Calculated properties

## NaHg2GaS4 (I-42m)
r2SCAN meta-GGA results
computed energy gap: 1.13 eV

## zincblende MgSe, -1.6% (001) biaxial strain
HSE06 hybrid DFT results
computed energy gap: 3.66 eV
observed: unstrained MgSe (zincblende, F-43m): band gap = 4.0 eV

## Sc2SiGeSe6 (R3)
DFT-LDA results
computed energy gap: 0.98 eV

## HfPbGe2O8 (Cmmm), using the HfSnGe2O8 cell parameters
HSE06 hybrid DFT results
computed energy gap: 2.98 eV

## Li2HOCl (P4mm)
evGW0@r²SCAN results
computed energy gap: 9.04 eV

## LaScTa2O8 (C2)
evGW0@PBEsol results
computed energy gap: 5.95 eV

## TiRu2Sb (P4/mmm)
HSE06 hybrid DFT results
computed energy gap: 0.00 eV

## Ca4BiSe2I (I4/mmm)
HSE06 hybrid DFT results
computed energy gap: 1.84 eV

## HfSe2 (R-3m)
evGW0@PBEsol results
computed energy gap: 1.28 eV
observed: HfSe2 (phase not stated): band gap = 1.13 eV (single crystal, 298 K, indirect, E perpendicular to c, optical transmission)

## Ti4Cd (Fmmm)
LDA (VWN) results
computed energy gap: 0.00 eV

## In3CrNi2O6 (C2/m)
HSE06 hybrid DFT results
computed energy gap: 0.00 eV

## BaCuGaSn2 (I4mm)
HSE06 hybrid DFT results
computed energy gap: 0.00 eV

## Ga2S3 (R-3c)
HSE06 hybrid DFT results
computed energy gap: 1.53 eV
observed: Ga2S3 (Cc): band gap = 3.2 eV

## CsPbSb (P6_3mc)
MGGAC results
computed energy gap: 0.80 eV

## Hf2Zr2O (P4/mmm)
HISS results
computed energy gap: 0.00 eV

## GaAl2P2Sb (I-4m2), +3% (001) biaxial strain
PBEsol+D3(BJ) results
computed energy gap: 0.90 eV

## ordered Zr0.25Hf0.75N (I4/mmm)
SG4 results
computed energy gap: 0.00 eV

## Al5C3N (P6_3mc), +3% (10-10) biaxial strain
GW (G0W0@PBEsol) results
computed energy gap: 1.28 eV
observed: unstrained Al5C3N (alloy, P63/mmc): band gap = 2.2 eV

## MgPtCu2 (P4/mmm)
HISS results
computed energy gap: 0.00 eV

## InAlTe2 (Cm)
HISS results
computed energy gap: 0.89 eV

## CsK2Rb2F5 (C2/m)
r²SCAN+D3(BJ) results
computed energy gap: 6.42 eV

## Pb3SnS4 (C2/m), +0.75% (001) biaxial strain
HSE06 hybrid DFT results
computed energy gap: 0.56 eV

## Mo3TeS8 (R-3m)
HISS results
computed energy gap: 0.00 eV

## SrZnOTe (P6_3mc)
HSE06 hybrid DFT results
computed energy gap: 2.91 eV

## Rb2PdF6 (P-3m1), at 5 GPa
WC results
computed energy gap: 2.21 eV

## SrSnSSe (Pmm2)
HSE06 hybrid DFT results
computed energy gap: 0.66 eV

## tetragonal KN3 (I4/mcm), -3% uniaxial strain along [100]
r2SCAN meta-GGA results
computed energy gap: 4.64 eV

## Ag2In (Cmcm), -0.75% (001) biaxial strain
HISS results
computed energy gap: 0.00 eV

## MgHg3S2Te2 (Pm), +1.6% (001) biaxial strain
MN15 results
computed energy gap: 1.54 eV

## Li3Ag2HgAt6 (P31m), on the lattice of Li3Ag2AuAt6
HSE06 hybrid DFT results
computed energy gap: 0.00 eV

## Rb2LiAlF6 (P-3m1), -1% (11-20) biaxial strain
DFT-LDA results
computed energy gap: 6.70 eV

## GaBAsSb (P3m1)
HSE06 hybrid DFT results
remark: doubtful
computed energy gap: 0.44 eV